Computed values

| compound | symmetry | system | method | electron affinity [eV] | experiment |
|---|---|---|---|---|---|
| monoclinic LiNH2O3 | P2_1/c | isolated sheet, 2 layers | PBEsol+D3(BJ) | 3.2 | - |
| AgTlSe | Pnma | (010) surface, 11.5 Å film | LDA | 4.1 | - |
| orthorhombic In2BrI | Amm2 | (010) facet, 9.3 Å film | WC | 3.6 | - |
| WS2 | P63/mmc | sheet, 1 layer | LDA | 4.0 | WS2 (R3m): electron affinity 3.62 eV (film, 1 layer, inverse photoemission with UPS) |
| altaite (PbTe) | - | (001) facet, 9.7 Å film | rev-vdW-DF2 | 3.9 | PbTe (cubic, Fm-3m): electron affinity 4.6 eV (298 K) |
| WMoO4 | Cm | sheet, 2 layers | GGA-PBE | 5.5 | - |
| trigonal MgZnO2 | P3m1 | (11-20) facet, 8.2 Å film | PBEsol+D3(BJ) | 3.4 | - |
| rhombohedral KInS2 | R-3m | (11-20) facet, 3.9 Å film | r²SCAN | 2.4 | - |
| rhombohedral Pb5S3SeTe | R3m | (11-20) facet, 4.3 Å film | LDA | 3.6 | - |
| lime (CaO) | - | (110) facet, 10.2 Å film | PBE+D3(BJ) | 1.4 | CaO (Fm-3m): electron affinity 1 eV |
| orthorhombic SnGeSi4 | Imm2 | (010) facet, 18.0 Å film, hydrogen-capped | LDA | 3.7 | - |
| SiSn | Imm2 | (100) surface, 8.4 Å film, hydrogen-capped | HSE | 3.2 | - |